formula, space group, system, method, remark, computed E_gap [eV], experimental value
Mg2ZnO3, P-3m1, -, PBEsol+U, -, 3.6, -
HfTi3O8, Immm, -, DFT-PBE, -, 2.0, -
IrWO5, Amm2, -0.8% (001) biaxial strain, DFT-PBEsol, -, 0.0, -
SrCaAsI, Pmm2, +1% (001) biaxial strain, DFT-PBEsol, -, 0.6, -
RbZn2AsSe, I-4m2, -, DFT-r2SCAN, doubtful: the gap is so narrow that the bands may be crossed or inverted, 0.1, -
LuGaAl2O6, C2/m, -, PBE+D3(BJ), -, 3.2, -
Si3GeAs4SeO, P1, -, DFT (LDA), -, 0.4, -
GaAlO3, R3m, "(11-20) in-plane biaxial strain of +1.6%, no out-of-plane cell relaxation", HSE06@PBE, -, 4.4, "GaAlO3 (alloy, R-3c): band gap 6.45 eV (film, XPS energy-loss onset)"
LiLa4AuO8, Cmmm, +3% [001] uniaxial strain, HSE06@PBE, -, 3.4, -
ZnPtF6, R-3, -, DFT-r2SCAN, -, 2.7, -
polar orthorhombic hafnium(IV) oxide, Pca21, "+2.4% strain along [100], no Poisson relaxation", DFT-PBE, -, 4.5, unstrained HfO2 (phase not stated): band gap 5.6 eV
zinc-blende ZnS, F-43m, +1.6% (001) biaxial strain, DFT-PBEsol, -, 2.0, "unstrained ZnS (β, F-43m): band gap 3.54 eV (300 K)"
Sr2ZrNbO6, P4/mmm, at a pressure of 16 GPa, DFT-r2SCAN, -, 0.0, -
wurtzite beryllium monoxide, P63mc, +2% [11-20] uniaxial strain, GW (G₀W₀@PBE), -, 10.2, "unstrained BeO (wurtzite, P63mc): band gap 10.6 eV"
TaNbN2, Cm, +2.4% uniaxial strain along [001], DFT-PBE, -, 0.0, -
CdZn3S2Se2, P3m1, -, HSE06@PBE, -, 1.6, -
InAl3P2As2, Pm, +2.4% biaxial strain in the (001) plane, PBE+D3(BJ), -, 1.2, -
rhombohedral BaTiO3, R3m, -1.5% biaxial strain in the (0001) plane, GW (G₀W₀@PBE), -, 3.7, "BaTiO3 (perovskite): band gap 3.2 eV (approximate, undoped)"
PtPdSi4, R-3m, in the PtPdNi4 lattice, DFT-PBE, -, 0.0, -
Sn2CTe6, C222, -, DFT-PBEsol, -, 0.0, -
WSeTe, R3m, -, rev-vdW-DF2, -, 0.8, -
PtOS, P3m1, -, rev-vdW-DF2, -, 0.6, -
HfZrCrN3, P3m1, -0.75% [1-100] uniaxial strain, DFT-HSE06, -, 0.0, -
GaAl2P2As, Cm, -, PBE0@PBE, -, 2.7, -